hexagonal MoS2Se2W (No. 187), +1.5% biaxial strain in the (0001) plane by GFN1-xTB (tight binding) -> volume 18.7 Å³ per atom
cubic NiSiV (No. 216), +4.5% biaxial strain in the (111) plane by DFT-PBEsol -> volume 14.0 Å³ per atom
cubic perovskite O3RuSr by DFT-PBEsol -> volume 11.9 Å³ per atom [experimental value: O3RuSr (Pnma): volume = 12.08 Å³/atom (diffraction)]
monoclinic CoFe2Ni4Pd (No. 12), -1.5% uniaxial strain along [010] by DFT-PBE -> volume 11.7 Å³ per atom
MoVSi (F-43m) by MACE-MPA-0 (machine-learned potential) -> volume 16.4 Å³ per atom
cubic perovskite CsCdF3 (Pm-3m) by DFT-PBEsol -> volume 17.9 Å³ per atom
hexagonal Mn2Ti (No. 194) by DFT-PBEsol -> volume 12.2 Å³ per atom [experimental value: volume = 13.27 Å³/atom (diffraction)]
orthorhombic ordered Ga0.2In0.8P (No. 44), at 0.5 GPa by MACE-MPA-0 (machine-learned potential) -> volume 25.3 Å³ per atom
cubic HLi (No. 225), -2.4% biaxial strain in the (111) plane by PBE+D2 -> volume 6.7 Å³ per atom [experimental value: unstrained HLi (Fm-3m): volume = 8.45 Å³/atom (diffraction)]
trigonal Ga2InP3 (No. 156) by PET-OMat-S (machine-learned potential) -> volume 22.7 Å³ per atom
LaBi2O4Cl (P4/mmm) by DFT-PBE -> volume 18.4 Å³ per atom
Janus SSeSn (No. 156) by PET-OMAD-S+D3(BJ) (machine-learned potential) -> volume 22.3 Å³ per atom
h-BN (No. 194) by GFN1-xTB (tight binding) -> volume 9.2 Å³ per atom [experimental value: volume = 9.04 Å³/atom (diffraction)]
hexagonal AsMo (No. 194) by DFT-PBE -> volume 16.4 Å³ per atom
tetragonal BaO3Ti, -1% uniaxial strain along [100] by DFT-PBEsol -> volume 12.6 Å³ per atom [experimental value: unstrained BaO3Ti (P4mm): volume = 12.81 Å³/atom (298 K, diffraction)]
rhombohedral ordered Hf0.5Ti0.5C (No. 166), -1.5% biaxial strain in the (0001) plane by DFT (r2SCAN) -> volume 11.1 Å³ per atom
CdHg6Se3Te4 (R3m) by DFT-PBEsol -> volume 32.1 Å³ per atom
VOF3 (P21/c) by PBE+D3(BJ) -> volume 13.9 Å³ per atom [experimental value: volume = 13.02 Å³/atom (183 K, diffraction)]
rhombohedral AlCo8Zr3 (No. 160), -3.6% uniaxial strain along [0001] by EAM (force field) -> volume 13.5 Å³ per atom
cubic PtZr (No. 221) by DFT-PBEsol -> volume 18.2 Å³ per atom [experimental value: volume = 18.13 Å³/atom (diffraction)]
smithsonite (ZnCO3) (R-3c), -3% biaxial strain in the (10-10) plane by DFT-PBE -> volume 9.4 Å³ per atom [experimental value: unstrained ZnCO3 (R-3c): volume = 9.39 Å³/atom (diffraction)]
trigonal AsIMgZn (No. 156) by DFT-PBEsol -> volume 29.4 Å³ per atom
rhombohedral CGeSSn (No. 160), at 8 GPa by DFT-PBEsol -> volume 17.1 Å³ per atom
rhombohedral ordered HgTe0.5S0.5 (No. 166) by DFT-PBEsol -> volume 23.8 Å³ per atom
NbAg (P4/mmm) by WC -> volume 16.9 Å³ per atom
tetragonal ordered AlP0.5As0.5 (No. 115) by PET-OMAD-S (machine-learned potential) -> volume 21.6 Å³ per atom
orthorhombic NbOTe (No. 31), at 20 GPa by DFT-PBEsol -> volume 15.5 Å³ per atom
AgH2N (I-4) by PBEsol+SOC -> volume 11.0 Å³ per atom
L12 In3Sc by DFT-PBEsol -> volume 22.1 Å³ per atom [experimental value: volume = 22.18 Å³/atom (diffraction)]
rhombohedral ordered Ga0.5Al0.5P (No. 160), -2.4% biaxial strain in the (0001) plane by CHGNet 0.3.0 (machine-learned potential) -> volume 20.5 Å³ per atom
GeSe (P63/mmc) by DFT (LDA) -> volume 21.5 Å³ per atom [experimental value: GeSe (Pnma): volume = 22.91 Å³/atom (diffraction)]
tetragonal F6FeV (No. 132) by PBE+U -> volume 11.1 Å³ per atom